{"compound": "Pd6Ni6Y", "space_group": "Immm", "method": "r²SCAN", "formation energy [eV per atom]": -0.23}
{"compound": "CuY6Br10", "space_group": "P-1", "method": "r²SCAN+rVV10", "formation energy [eV per atom]": -1.74}
{"compound": "SnGa3Cu4Y2", "space_group": "P-4m2", "method": "r²SCAN", "absorption of a small sphere in water (400 to 700 nm) [μm²/μm³]": 20, "absorption of a small sphere in water (700 to 1350 nm) [μm²/μm³]": 5.7}
{"compound": "YbPmS3", "space_group": "Cmcm", "method": "HSE06", "remark": "4f moments left out", "sizes of the largest moments within atomic spheres (Yb) [μB]": 0.97}
{"compound": "Cu4Sc2YGe4", "space_group": "Immm", "method": "r²SCAN", "mean Bader basin volume (Y) [Å³]": 15.2, "mean Bader basin volume (Sc) [Å³]": 11.3, "mean Bader basin volume (Cu) [Å³]": 14.4, "mean Bader basin volume (Ge) [Å³]": 21.0}
{"compound": "K6Na3AlSb4", "space_group": "P63/mmc", "method": "r²SCAN+rVV10", "formation energy [eV per atom]": -0.60}
{"compound": "Au3Na2RbAs2", "space_group": "R-3m", "method": "r²SCAN+rVV10", "mean Bader charge (Rb) [e]": 0.75, "mean Bader charge (Na) [e]": 0.84, "mean Bader charge (Au) [e]": -0.41, "mean Bader charge (As) [e]": -0.61}
{"compound": "IrNi2Te6", "space_group": "C2/m", "method": "r²SCAN+rVV10", "nearest neighbours (Ni–Te) [Å]": 2.56, "nearest neighbours (Ir–Te) [Å]": 2.63}
{"compound": "Ca8P5H", "space_group": "I-4", "method": "HSE06", "calculated band gap [eV]": 2.17}
{"compound": "Ag2KSbS3", "space_group": "P-1", "method": "r²SCAN", "volume [Å³ per atom]": 25.1, "lab value": "volume = 24.70 Å³/atom (293 K, diffraction)"}
{"compound": "Sn3Sc7", "space_group": "Immm", "method": "r²SCAN", "plasma frequency [eV]": 2.20, "rms Fermi velocity [×10⁵ m/s]": 2.47, "resistivity times mean free path [×10⁻¹⁶ Ω m²]": 27.7, "lowest plasma frequency [eV]": 1.63, "highest plasma frequency [eV]": 2.54, "resistivity times mean free path along best axis [×10⁻¹⁶ Ω m²]": 21.0}
{"compound": "Au3AgRb2I8", "space_group": "C2/c", "method": "HSE06", "calculated band gap [eV]": 1.15}
{"compound": "AlCa2SbO6", "space_group": "P21/c", "method": "r²SCAN", "mean Bader basin volume (Ca) [Å³]": 11.1, "mean Bader basin volume (Al) [Å³]": 3.2, "mean Bader basin volume (Sb) [Å³]": 8.5, "mean Bader basin volume (O) [Å³]": 12.7}
{"compound": "Sn3Y", "space_group": "I4/mmm", "system": "119Sn Mössbauer spectroscopy", "method": "r²SCAN", "mean isomer shift against CaSnO3 or SnO2 [mm/s]": 2.47}
{"compound": "BiSrRbCl6", "space_group": "P-31c", "method": "r²SCAN shifted to the HSE06 gap + spin-orbit coupling", "onset of direct absorption at 1 per μm [eV]": 4.07, "calculated onset above band gap [eV]": 0.01, "onset of direct absorption at 10 per μm [eV]": 4.07, "direct absorption at 589 nm [per μm]": 0.00, "efficiency of an ideal solar cell 0.5 μm thick by direct absorption [%]": 0.0}
{"compound": "LaSeO3Cl", "space_group": "Pnma", "method": "r²SCAN", "electrons per atom (filled shells, La 5d)": 1.1, "band centre from the valence band top (filled shells, La 5d) [eV]": -2.40, "electrons per atom (filled shells, La 4f)": 0.2, "band centre from the valence band top (filled shells, La 4f) [eV]": -1.50, "electrons per atom (filled shells, Se 4p)": 2.1, "band centre from the valence band top (filled shells, Se 4p) [eV]": -4.38}